Simulation summary

DFT (PBEsol) predicts that Ag2Cu3Se4 (P-43m) (+1.6% biaxial strain in the (001) plane) has a density ρ of 6.297 g cm⁻³, an average nearest-neighbor distance of 2.490 Å, a min. Se–1NN distance of 2.484 Å, a maximum first-shell bond length around selenium of 2.500 Å and an εzz (z normal to the (001) plane) of -2.462 %.
DFT (PBE) gives ordered Si0.5Ge0.5 (P-6m2) a V/N of 22 Å3/atom.
DFT (PBEsol) gives Co3NiSiSn (P3m1) a density ρ of 8.913 g cm⁻³, an average nearest-neighbor distance of 2.361 Å, a lattice parameter a of 4.015 Å, a lattice constant c of 5.102 Å and a mean distance between the tin site and the 11 closest atoms of 2.594 Å.
DFT (PBE) predicts that PdAu2Cu3Sn2 (Pm) has a V/N of 17 Å3/atom.
DFT (PBE) gives In3Ga4AlAs8 (Pm) (-1% biaxial strain in the (001) plane) a lattice parameter a of 5.834 Å, a length of lattice vector b of 4.134 Å, a lattice constant c of 16.91 Å, a density ρ of 5.089 g cm⁻³, an average nearest-neighbor distance of 2.521 Å and a min. In–1NN distance of 2.611 Å.
DFT-LDA predicts that ordered Zr0.25Hf0.75O2 (Cmmm) has an electron band mass of 0.83 m0.
DFT (PBE) gives HgSiNP (P3m1) (+1.5% uniaxial strain along [11-20], other dimensions held) (remark: doubtful: the gap is so narrow that the bands may be crossed or inverted) a computed minimum vertical band gap of 0.065 eV.
PET-OMAD-S (machine-learned potential) predicts that Ge4Sn2S4TeSe (Amm2) (remark: without LO-TO splitting) has a top zone-centre optical mode of 219 1/cm.
DFT (PBEsol) predicts that HgCd2S2Se (P3m1) (+1.5% shear strain between [0001] and [11-20]) has an average nearest-neighbor distance of 2.552 Å, a min. S–1NN distance of 2.534 Å and a maximum first-shell bond length around sulfur of 2.547 Å.
rev-vdW-DF2 gives Ru2CoAl3 (P-3m1) a near-Fermi-level density of states (DOS, window half-width ≈ 0.2 eV) of 0.675 states/eV per atom.
r2SCAN meta-GGA gives CuInO2 (R3m) (+1.5% uniaxial strain along [11-20]) a V/N of 13 Å3/atom. Measurements on unstrained CuInO2 (R-3m) find a volume of 13.60 Å³/atom (diffraction).
DFT-LDA gives zincblende GaN (+0.8% uniaxial strain along [001]) a computed minimum vertical band gap of 1.782 eV. In the lab, unstrained GaN (zinc blende, F-43m) shows a band gap of 3.28 eV (direct).
PET-OMat-S (machine-learned potential) predicts that Al2NP (P3m1) (-1% biaxial strain in the (0001) plane) has a lowest Γ-point phonon frequency excluding acoustic modes (imaginary reported as negative) of 151.4 1/cm.
DFT-LDA predicts that Zn2AsI (P3m1) has a V/N of 26 Å3/atom.
DFT (PBE) gives Sr2RuSnO6 (P4/mmm) (remark: not the ground state) a near-Fermi-level density of states (DOS, window half-width ≈ 0.2 eV) of 0.300 states/eV per atom and a highest spin magnetic moment among all atomic sites of 1.316 Bohr magnetons.
DFT-LDA gives NbW2HfSe8 (Pmm2) a near-Fermi-level density of states (DOS, window half-width ≈ 0.4 eV) of 0.533 states/eV per atom.
EAM (force field) predicts that Co4Ni3Cu (Pmmm) (+3% uniaxial strain along [010]) has a V/N of 11 Å3/atom.
PET-OMAD-S (machine-learned potential) gives BaHCl (P6_3/mmc) a formation energy of -1.6 eV atom⁻¹.
HSE06 hybrid DFT predicts that In4Te2SeS (P3m1) has a computed minimum vertical band gap of 0.550 eV.
MEAM (force field) gives Pt3Cu (Pmmm) a V/N of 14 Å3/atom.
DFT (PBEsol) gives rocksalt NaI (-0.5% biaxial strain in the (111) plane) a computed E_gap of 3.6 eV. As measured, unstrained NaI (Fm-3m) has a band gap of 5.9 eV (300 K, Tl-activated scintillator).
DFT (PBE) predicts that S (P3_121) has an elastic stiffness coefficient c33 of 92.64 GPa, an elastic stiffness coefficient c44 of 0.80 GPa and a Voigt-Reuss-Hill Poisson ratio ν_VRH of 0.251. Experiment gives S (amorphous, glassy) a Poisson's ratio of 0.379 (273 K).
DFT (PBE) predicts that RbAlSiO4 (P6_3) (+1.5% uniaxial strain along [11-20]) has a lattice constant c of 8.878 Å, a density ρ of 3.064 g cm⁻³, an average nearest-neighbor distance of 1.863 Å, a min. O–1NN distance of 1.636 Å, a maximum first-shell bond length around oxygen of 1.764 Å and a mean transverse normal strain of -0.256 %. When unstrained RbAlSiO4 (Pna21) is measured, the density is 3.14 g/cm³.
DFT (PBEsol) predicts that ordered TiSi0.5Ge0.5 (C2/m) (-3.6% biaxial strain in the (010) plane) has a maximum first-shell bond length around germanium of 2.952 Å and an εzz (z normal to the (010) plane) of 3.857 %.